First-principles data

Q: What does DFT (r2SCAN) give for Li6Sr3Ta2O11 [Pmma, orthorhombic]?
A: The depth of the hole polaron level is 2.46 eV and the self-trapped hole (STH) binding energy is 0.95 eV.

Task: estimate the DFT (r2SCAN) result for Na3PO4 [I-43m, cubic].
Answer: magnetization M 0.00 μB per atom

Task: estimate the DFT (r2SCAN) result for H in an interstitial position (H_i) in SmPtCu4 [F-43m, cubic] (remark: 4f moments left out).
Answer: Eb of one added H atom 0.12 eV, volume change on inserting one H atom 3.5 Å³ and difference in total cell magnetic moment (with minus without one interstitial H atom) 0.00 μ_B

Task: estimate the r2SCAN+rVV10 result for the (0001) surface of buetschliite (K2Ca(CO3)2).
Answer: ionization energy (IE) calculated with a semilocal XC functional 4.20 eV and semilocal EA -0.90 eV

Task: estimate the DFT code (PBEsol) result for Si: the Si(001) surface with 1 B and 2 Si added, structure a95fce.
Answer: energy change from the start -2.57 eV

Task: estimate the DFT (r2SCAN) result for AcSBr [R-3m, rhombohedral].
Answer: mean atomic volume 32.3 Å3/atom

Q: What does DFT (r2SCAN) give for ZnCrO4 [Cmcm, orthorhombic]?
A: The mass density is 4.21 g/cc, the energy relative to competing phases is -51 meV/atom and the cohesive energy per atom is 4.49 eV atom⁻¹.

Task: estimate the DFT (r2SCAN) result for SiPoO4 [I41/amd, tetragonal].
Answer: magnetization M 0.00 μB per atom

Q: What does r2SCAN, from the elastic constants give for LiBeN [P4/nmm]?
A: The vL (polycrystal) is 10.43 km s⁻¹, the polycrystalline transverse sound velocity is 6.21 km s⁻¹ and the elastic Debye temperature is 1035 K.

Q: What does VASP (PBEsol, Makov-Payne) give for vacant triply coordinated oxygen site next to a single Ti atom in HfO2 with Δμ(O) set to −3.9 eV?
A: The first-electron trap depth is 1.45 eV, the effective Hubbard U of the defect is 0.344 eV and the Eb is 0.485 eV.

Task: estimate the DFT (r2SCAN) result for BaAcAl4H [P3m1, trigonal].
Answer: mass density 4.43 g/cc, cohesive energy per atom 3.57 eV atom⁻¹ and DOS(EF) 0.378 per eV per atom

Task: estimate the DFT (r2SCAN) result for BN: monolayer hexagonal BN with 3 C and 1 O added, and 3 B removed, structure 185332.
Answer: energy change from the start -3.73 eV

Task: estimate the DFT-PBE result for ordered Ba0.5Sr0.5Pt2(311) surface [F-43m, cubic].
Answer: surface formation energy 0.93 J/m2

Q: What does our DFT code (PBE-D3) give for LAU-type SiGeO4 containing 0 bridging NH groups?
A: The K (uniform strain) is 23.7 GPa, the refractive index (RI) is 1.481 and the low-frequency dielectric constant is 4.00.

Task: estimate the DFT (r2SCAN) result for SmNiBi2 [I4/mmm, tetragonal] (remark: 4f levels left out).
Answer: calculated electronic band gap 0.00 eV

Task: estimate the DFT (r2SCAN) result for Zr4FeAl3 [P1, triclinic].
Answer: ΔHf -0.35 eV atom⁻¹

Q: What does DFT (r2SCAN) give for PdP2(31-1) surface [C2/c, monoclinic]?
A: The surface formation energy is 1.27 J/m2.

Q: What does DFT (r2SCAN) give for Cs2PO3 [C2/m]?
A: The ΔHf is -2.25 eV atom⁻¹.

Task: estimate the hybrid DFT (HSE06) result for ordered GeSe0.5S0.5 [P21/m, monoclinic].
Answer: calculated electronic band gap 1.54 eV
Experimentally, GeSe0.5S0.5 (alloy, Pnma) has a band gap of 1.38 eV (polarised absorption and photoreflectance).

Q: What does RPBE give for LaRh4In4(001) surface [P4/nmm, tetragonal]?
A: The ΔE_H (RPBE) is -0.61 eV, the energy of adsorption of CH3 (GGA-RPBE) is 0.28 eV and the energy of adsorption of H minus that of CH3 using the Hammer–Hansen–Nørskov revised PBE (RPBE) functional is -0.90 eV.

Q: What does r2SCAN+rVV10 give for the (001) surface of AcPt2Sn [Pmma]?
A: The work function φ is 3.53 eV.

Q: What does DFT (r2SCAN) give for U2RuC2 [I4/mmm, tetragonal]?
A: The maximum on-site magnetic moment is 0.90 μ_B and the magnitude of the spin polarisation P at the Fermi energy is 53 %.

Q: What does VASP (PBEsol with hybrid band edges) give for SnSe, doped with 10^15.3 cm⁻³ K, grown at 320 °C with anion share 1 (remark: an upper limit)?
A: The base-10 logarithm of the compensating charge per cubic centimeter is 12.

Q: What does DFT (r2SCAN) give for Y2Ru2Al(111) surface [Cmmm, orthorhombic]?
A: The work function φ is 4.23 eV.